Benchmark for SbSBr (Pnma)

Band gap. Calculations give 1.94 eV with r2SCAN-L, 2.23 eV with HLE17, on the r2SCAN+rVV10 structure, 2.33 eV with HSE06+D3, 2.48 eV with r2SCANh, on the r2SCAN+rVV10 structure, 2.75 eV with evGW0, on the r2SCAN+rVV10 structure, 2.65 eV with GW (G0W0@r2SCAN), 6.81 eV with LC-ωPBE, on the r2SCAN+rVV10 structure, 1.53 eV with DFT-PBEsol, 2.32 eV with HSE06, corrected for spin-orbit coupling, 2.39 eV with DFT-HSE06, 1.56 eV with PBEsol+D3(BJ), 1.67 eV with DFT-PBE, 1.63 eV with PBE+D2 and 2.01 eV with r2SCAN+D4. In the lab it is 2.2 eV (optical gap, approximate, light absorption) and 2.22 eV (optical gap, optical absorption).

Density. Calculations give 5.13 g/cm³ with HSE06+D3, 4.76 g/cm³ with r2SCAN+D4, 4.965 g/cm³ with PBE+D3(BJ), 4.83 g/cm³ with r2SCAN+rVV10, 4.86 g/cm³ with optB86b-vdW, 4.17 g/cm³ with DFT-PBE and 4.828 g/cm³ with r2SCAN+D3(BJ). Measurements give 4.94 g/cm³ (298 K, X-ray).

Volume. Calculations give 24.69 Å³/atom with DFT (LDA), 31.04 Å³/atom with DFT-PBE, 27.85 Å³/atom with SCAN, 26.79 Å³/atom with r2SCAN+rVV10, 25.61 Å³/atom with SevenNet-0+D3(BJ) (machine-learned potential), 29.61 Å³/atom with PBE0, 25.23 Å³/atom with HSE06+D3, 26.2 Å³/atom with DFT-PBEsol, 28.1 Å³/atom with r2SCAN0, 28.33 Å³/atom with DFT-r2SCAN, 26.63 Å³/atom with optB86b-vdW, 26.89 Å³/atom with r2SCAN+D3, 26.8 Å³/atom with r2SCAN+D3(BJ) and 29.07 Å³/atom with DFT-HSE06. Measurements give 26.18 Å³/atom (diffraction), 26.01 Å³/atom (diffraction) and 26.75 Å³/atom (diffraction).